Calculated properties

formula, symmetry, case, functional, computed direct gap E_g^dir [eV], expt.
jeppeite (K2Ti6O13), C2/m, -, MS2, 3.33, band gap = 3.5 eV (powder)
Ba3Bi2TeO9, P-3c1, based on the r2SCAN crystal structure, HISS, 3.68, -
spinel FeCr2S4, Fd-3m, -, r2SCAN0, 3.21, -
rock-salt yttrium(III) nitride, Fm-3m, based on the r2SCAN crystal structure, G0W0@HSE06, 1.89, "smallest direct gap = 1.45 eV (powder, optical absorption edge)"